Simulation summary

Ag2CdGeSe2Te2 (C2, #5); DFT-PBEsol; volume 28.3 Å³/atom
Cd4SSe2Te (Cmmm); SevenNet-l3i5 (machine-learned potential); volume 24.2 Å³/atom
Ta-Ni compound TaNi5 (F-43m, #216); rMS-RPBEl; volume 11.6 Å³/atom
GeSn6C (P3m1, #156); DFT-PBEsol; volume 28.1 Å³/atom
Nb-Pd compound Nb2Pd (Fmmm, #69), (100)-plane biaxial strain: -1%; r²SCAN+rVV10; volume 16.5 Å³/atom
TiTaAlC (titanium tantalum aluminum carbide) (P63mc, #186); DFT-PBEsol; volume 13.8 Å³/atom
Ru4SnN2O (P-6m2, #187); OFR2; volume 12.0 Å³/atom
trigonal BaSi2 (P-3m1, #164), pressure: 1 GPa; TM; volume 24.0 Å³/atom; vs experiment: BaSi2 (P-3m1) at ambient pressure: volume 25.20 Å³/atom (diffraction)
WAs2 (tungsten arsenide) (C2/m, #12), (001)-plane biaxial strain: -0.5%; CHGNet 0.3.0 (machine-learned potential); volume 17.4 Å³/atom
Sc-Au compound ScAu4 (I4/m, #87); PET-OMat-S (machine-learned potential); volume 18.1 Å³/atom
LiLuC2O6 (R-3), +1.6% uniaxial strain along [0001]; r²SCAN+D4; volume 10.4 Å³/atom
SiGe (Imm2); GFN1-xTB (tight binding); volume 24.3 Å³/atom
tetragonal ZrO2; DFT-PBEsol; volume 11.1 Å³/atom; vs experiment: volume 11.13 Å³/atom (diffraction)
In2CF2 (P-3m1, #164); revTPSS; volume 13.2 Å³/atom
ScZrSnC (scandium zirconium tin carbide) (P63mc, #186); DFT-PBEsol; volume 17.6 Å³/atom
ordered InP0.5Sb0.5 (R3m, #160); HISS+SOC; volume 29.6 Å³/atom
BaAg2SiSe4 (I-42m, #121); hybrid DFT (HSE06); volume 26.5 Å³/atom
Zn2ZrO4 (zinc zirconium oxide) (Fd-3m, #227); vdW-DF3-opt2; volume 11.8 Å³/atom
RbAlPH (P63mc, #186), (0001)-plane biaxial strain: -3%; DFT-PBEsol; volume 20.5 Å³/atom
BaCuP (barium copper phosphide) (P-6m2, #187); DFT (r2SCAN); volume 23.2 Å³/atom
SrVO2 (C2/m); vdW-DF-C09; volume 12.4 Å³/atom
LaEuPo2 (P4/mmm); DFT (r2SCAN); volume 37.0 Å³/atom
NSe (C2/c, #15), pressure: 1 GPa; r²SCAN+D3(BJ); volume 17.2 Å³/atom
CsRbHfCl4Br2 (I-4m2, #119); DFT-PBEsol; volume 31.3 Å³/atom
KIn2ClBr2 (I4/mmm, #139); DFT-PBEsol; volume 33.2 Å³/atom
Mg2Zn4Se5Te (P3m1, #156); DFT (r2SCAN); volume 24.9 Å³/atom
BaSrMgB2S6 (Cm, #8), (100)-plane biaxial strain: -2%; PET-MAD-S 1.6 (machine-learned potential); volume 21.3 Å³/atom
Ba3SrAsSe2I (Pm, #6); DFT (r2SCAN); volume 37.5 Å³/atom
LiZrSe2 (lithium zirconium selenide) (P-3m1, #164); optB88-vdW; volume 20.2 Å³/atom
tetragonal PbTiO3 (P4mm, #99); SCAN; volume 12.9 Å³/atom; vs experiment: volume 12.62 Å³/atom (298 K, diffraction)
ordered Sn0.2Ge0.4Si0.4 (Cm, #8); DFT (LDA); volume 22.8 Å³/atom
InAlBP3 (P3m1); MACE-MPA-0 (machine-learned potential); volume 19.7 Å³/atom